Computed values

## MgZnAl (space group P-62m)
r2SCAN meta-GGA results
formation energy: -0.1 eV/atom

## Mn3PdPt2Ni6 (space group C2/m)
SOGGA results
formation energy: -0.2 eV/atom

## In3AlN3Sb (space group Pmm2)
DFT (PBEsol) results
formation energy: 0.0 eV/atom

## Hf2ZrTaN4 (space group Pmm2)
TM results
formation energy: -1.7 eV/atom

## Mg2AuCu (space group Fm-3m)
r2SCAN+SOC results
formation energy: -0.4 eV/atom

## LuSc3O6 (space group R3)
DFT-LDA results
remark: doubtful: it includes the strain energy of another functional's geometry
formation energy: -3.9 eV/atom

## BeCdSn2As4 (space group I-42m)
MACE-MPA-0 (machine-learned potential) results
formation energy: -0.1 eV/atom

## Ti3RuCN3 (space group Pmm2)
DFT (PBEsol) results
formation energy: -1.2 eV/atom

## InGa2BAs4 (space group R3m)
PET-MAD-S 1.6 (machine-learned potential) results
formation energy: -0.1 eV/atom

## Au2GeTe3 (space group Imm2)
MS-B86bl results
remark: doubtful: it includes the strain energy of another functional's geometry
formation energy: -0.1 eV/atom

## KSrZr2O6 (space group P4/mmm)
HSE06 hybrid DFT results
formation energy: -2.9 eV/atom

## Hf4AuC2S (space group P-6m2)
HSE06 hybrid DFT results
formation energy: -1.1 eV/atom

## CaOsO4 (space group I41/a)
HSE06 hybrid DFT results
remark: doubtful: two programs disagree under PBEsol
formation energy: -1.7 eV/atom

## Ir5ZnAl4 (space group P4/mmm)
PET-MAD-S 1.6 (machine-learned potential) results
formation energy: -0.9 eV/atom

## MgAg2Se4 (space group I41/a)
DFT (PBEsol) results
formation energy: -0.3 eV/atom

## AgGaSn2 (space group P4/mmm)
HSE06 hybrid DFT results
formation energy: 0.1 eV/atom

## L11 PdAg (space group R-3m)
HSE06 hybrid DFT results
remark: doubtful: it includes the strain energy of another functional's geometry
formation energy: -0.1 eV/atom

## GeSn3Te3Se (space group Amm2)
MS-PBEl results
formation energy: -0.2 eV/atom

## Zr4AlSn (space group I422)
mBEEF results
remark: doubtful: it includes the strain energy of another functional's geometry
formation energy: -0.5 eV/atom

## Zr4PtAg (space group P4/mmm)
HSE06 hybrid DFT results
formation energy: -0.5 eV/atom

## NaPt3B (space group P6/mmm)
PET-OMAD-S (machine-learned potential) results
formation energy: -0.4 eV/atom

## SnSi3 (space group Cm)
TPSS results
remark: doubtful: it includes the strain energy of another functional's geometry
formation energy: 0.1 eV/atom

## HfSi2 (space group P6222)
rVV10 results
formation energy: -0.4 eV/atom

## K2NaIBr2 (space group Immm)
r2SCAN meta-GGA results
formation energy: -1.9 eV/atom

## CsPO3 (space group Immm)
MACE-MPA-0+D3(BJ) (machine-learned potential) results
formation energy: -2.4 eV/atom
observed: CsPO3 (P21/c): formation enthalpy -1241 kJ/mol (298.15 K, National Bureau of Standards evaluation)

## Na2HgBr2I2 (space group P1)
PET-OMat-S (machine-learned potential) results
formation energy: -1.1 eV/atom

## MgTa2O5 (space group Cmcm)
r2SCAN meta-GGA results
formation energy: -2.7 eV/atom

## TaV3Zn2C2 (space group P3m1)
DFT (PBEsol) results
formation energy: -0.4 eV/atom

## KMgBiCl6 (space group P312)
r2SCAN meta-GGA results
formation energy: -1.8 eV/atom

## LiAl2 (space group Fm-3m)
DFT-LDA results
formation energy: 0.2 eV/atom

## Mg4ZnS2Te3 (space group Imm2)
MACE-MPA-0 (machine-learned potential) results
formation energy: -1.0 eV/atom

## TaSb4 (space group C2/c)
DFT (PBEsol) results
formation energy: 0.1 eV/atom